DFT results

- CdHgSSe in P3m1: DFT (r2SCAN) (remark: doubtful: the gap is so narrow that the bands may be inverted) electron effective mass 0.03 m_e
- 1T-LiSe2Ti in P-3m1: DFT (PBEsol) density of states within about 0.2 eV of the Fermi level 0.563 states/eV per atom, mean Fermi velocity 3.494 10⁵ m/s, Drude plasma energy (mean over directions) 3.538 eV, Drude plasma energy (in the basal plane) 4.109 eV, Drude plasma energy (along c) 1.945 eV, resistivity times mean free path, ρλ (mean over directions) 15.36 10⁻¹⁶ Ω m²
- MoSeTe, free-standing 2D crystal: DFT (PBE) (remark: doubtful) ionization potential 4.78 eV
- BN3ScY in Imm2: PBEsol0 calculated band gap 2.50 eV
- AlLa3O6 in R32: SevenNet-l3i5 (machine-learned potential) formation energy -3.25 eV/atom
- NiPt3Si4 in Pm: DFT (PBE) density of states within about 0.2 eV of the Fermi level 0.287 states/eV per atom
- trigonal lithium hexafluorozirconate: DFT (r2SCAN) (remark: doubtful) electron effective mass 4.61 m_e
- CdTe3Zn2 in P3m1, +2% uniaxial strain along [1-100], other dimensions held: DFT (PBE) (remark: without LO-TO splitting) highest zone-center phonon 173 cm-1
- Ge3SiSn2 in Cm: DFT (r2SCAN) (remark: doubtful: the gap is so narrow that the bands may be crossed or inverted) calculated smallest direct gap 0.144 eV
- ordered W0.75Mo0.25Si2 in C2/m, at 2.5 GPa: DFT (PBEsol) longest distance from W to its first shell of neighbours 2.612 Å, change in volume -1.064 %
- HfZrCN in P4/mmm: DFT (PBE) volume 12.2 Å³/atom
- Ir2NiPtSi4 in Pm: PET-OMat-S (machine-learned potential) shear modulus (Hill average) 88.11 GPa, Young's modulus (Hill average) 229.3 GPa
- ordered Hg0.5Zn0.5Se in R3m: AM05 lowest optical phonon at the zone centre (negative if imaginary) 19.99 cm⁻¹
- Ge3Si3N8 in R3, -1% biaxial strain in the (10-10) plane: DFT (PBEsol) volume 10.3 Å³/atom
- ordered W0.5Mo0.5N in Pmm2: DFT (LDA) density of states within about 0.2 eV of the Fermi level 0.497 states/eV per atom, mean Fermi velocity 5.747 10⁵ m/s
- CrMo3N4 in C2/m: HSEsol calculated band gap 0.00 eV
- gallium(III) arsenide in P6_3/mmc: GFN1-xTB (tight binding) shear modulus (Hill average) 15.26 GPa, Young's modulus (Hill average) 42.47 GPa, energy relative to the wurtzite structure 251.5 meV/atom [experiment: GaAs (F-43m): Young's modulus 117 GPa; GaAs (phase not stated): shear modulus 46.6 GPa (isotropic average)]
- GeSeSnTe, free-standing 2D crystal, -0.8% uniaxial strain along a shortest lattice vector: DFT (LDA) energy relative to the unstrained cell 0.264 meV/atom, uniaxial stress, positive in tension -0.459 N/m
- w-indium(III) nitride, +1.5% biaxial strain in the (10-10) plane: PET-OMat-S (machine-learned potential) (remark: without LO-TO splitting) highest zone-center phonon 518 cm-1 [experiment: InN (F-43m): highest zone-centre phonon 457 cm⁻¹ (film, Raman scattering)]
- GeN4SiZn2 in Pc, +1.5% biaxial strain in the (001) plane: HSE06@PBE calculated band gap 3.95 eV
- ordered W0.25Mo0.75S2 in Cm, +0.5% uniaxial strain along [001]: PBE+D3(BJ) longest distance from S to its first shell of neighbours 2.412 Å, mean transverse strain -0.108 %
- AlBN2 in Amm2: DFT (LDA) formation energy -1.12 eV/atom
- Au6CdLi in P4/mmm: AM05 formation energy -0.22 eV/atom
- tetragonal rutile stannic oxide, +3.6% shear strain between [100] and [001]: DFT (PBEsol) mean distance to the nearest neighbour 2.059 Å, shortest distance from O to its first shell of neighbours 2.059 Å, longest distance from O to its first shell of neighbours 2.087 Å
- ordered MoS1.75Se0.25 in Cm, +1.6% biaxial strain in the (100) plane, other dimensions held: r2SCAN+D3(BJ) energy relative to the unstrained cell 7.615 meV/atom, mean in-plane stress, positive in tension 4.301 GPa
- Pb4S4SeSn2Te in Amm2, +1% biaxial strain in the (001) plane: HSEsol calculated band gap 1.18 eV
- L12 Ni3Mn in Pm-3m: DFT (r2SCAN) magnetic moment 1.38 μB/atom [experiment: saturation moment per atom 1.015 μB (ordered, annealed 3 weeks at 470 C, extrapolated to infinite field and 0 K, specific magnetization)]
- Ta3Ni2Al4 in C222: DFT (PBEsol) density 9.323 g/cm³, mean distance to the nearest neighbour 2.548 Å, lattice constant a 4.865 Å, lattice constant b 8.387 Å, lattice constant c 6.706 Å, mean distance from the Ta site to its first shell of neighbours 2.798 Å
- Ga3Gd3Ho2 in P6_3/mcm: PBE+U formation energy -0.46 eV/atom
- OTi3 in P312, -1% biaxial strain in the (0001) plane: DFT (PBEsol) density of states within about 0.4 eV of the Fermi level 0.621 states/eV per atom, energy relative to the unstrained cell 2.843 meV/atom, mean in-plane stress, positive in tension -3.469 GPa
- zinc phosphide in Pn-3m: PBE+D3(BJ) (remark: doubtful) density of states within about 0.2 eV of the Fermi level 0.128 states/eV per atom
- GeSb2Se4 in R3m: DFT (r2SCAN) (remark: doubtful: it includes the strain energy of another functional's geometry) energy relative to the I-4m2 structure -77.96 meV/atom